{"compound": "AsB2Bi2In", "space_group": "Cm, monoclinic", "method": "r2SCAN meta-GGA", "density of states within about 0.2 eV of the Fermi level [states/eV per atom]": 0.325}
{"compound": "PtS2Se2V", "space_group": "P-3m1, trigonal", "method": "DFT-LDA", "net moment [μB/atom]": 0.21}
{"compound": "S3TeZn4", "space_group": "Cm, monoclinic", "system": "(001) in-plane biaxial strain of -1%", "method": "GGA-PBEsol", "energy relative to the unstrained cell [meV/atom]": 1.668, "mean in-plane stress, positive in tension [GPa]": -1.140}
{"compound": "AlGaIn2O6", "space_group": "R3, rhombohedral", "system": "(11-20) in-plane biaxial strain of +1%", "method": "GGA-PBEsol", "remark": "doubtful", "hole mass (harmonic mean over directions) [m_e]": 1.792}
{"compound": "AlMg2O6Ta", "space_group": "Fm-3m, cubic", "method": "MACE-MPA-0 (machine-learned potential)", "energy of formation [eV/atom]": -2.65}
{"compound": "CaO4SrV", "space_group": "I4mm, tetragonal", "system": "-0.8% strain applied along the [001] axis", "method": "GGA-PBEsol", "density of states within about 0.2 eV of the Fermi level [states/eV per atom]": 0.329, "spin polarisation near the Fermi level [%]": 82.03, "largest spin moment on one atom [μB]": 0.571, "energy relative to the unstrained cell [meV/atom]": 0.641, "uniaxial stress, positive in tension [GPa]": -1.603}
{"compound": "Bi3Ca2Mg4P", "space_group": "P3m1, trigonal", "method": "DFT-LDA", "remark": "doubtful: it includes the strain energy of another functional's geometry", "energy of formation [eV/atom]": -0.67}
{"compound": "silicon", "method": "HSE06 hybrid DFT", "calculated band gap [eV]": 1.21, "observed": "band gap 1.12 eV (diamond cubic, 300 K, absorptance spectroscopy with Tauc analysis)"}
{"compound": "Al3As5Ga2", "space_group": "I-4m2, tetragonal", "method": "AM05", "calculated smallest direct gap [eV]": 0.928}
{"compound": "Ca2N2Zn", "space_group": "I4/mmm, tetragonal", "system": "+2.4% strain applied along the [110] axis", "method": "GGA-PBE", "mean transverse strain [%]": -0.421}
{"compound": "Cu2NiO6W", "space_group": "R3, rhombohedral", "method": "PET-OMat-S (machine-learned potential)", "lowest optical phonon at the zone centre (negative if imaginary) [cm⁻¹]": -83.58}
{"compound": "TaGeC2", "space_group": "P63mc", "method": "revPBE", "density of states within about 0.4 eV of the Fermi level [states/eV per atom]": 0.294}
{"compound": "HgMgS2", "space_group": "P3m1, trigonal", "method": "PBE0@PBE", "calculated smallest direct gap [eV]": 2.359}
{"compound": "CGeO4", "space_group": "C2, monoclinic", "method": "SevenNet-0 (machine-learned potential)", "bulk modulus [GPa]": 60}
{"compound": "O4Sr3V", "space_group": "Pm-3m, cubic", "method": "GGA-PBEsol", "volume [Å³/atom]": 15.0}
{"compound": "c-zirconium oxide", "system": "10 GPa", "method": "WC", "mean electron mass [m_e]": 0.79}